Calculated properties

| formula | space group | case | method | average volume per atom [Å3/atom] | measured |
|---|---|---|---|---|---|
| C14H14Cl2N2O4Pt | C2/c, No. 15 | pressure: 6 GPa | r2SCAN+D3(BJ) | 8.6 | C14H14Cl2N2O4Pt (C2/c) at ambient pressure: volume = 10.99 Å³/atom (150 K, diffraction) |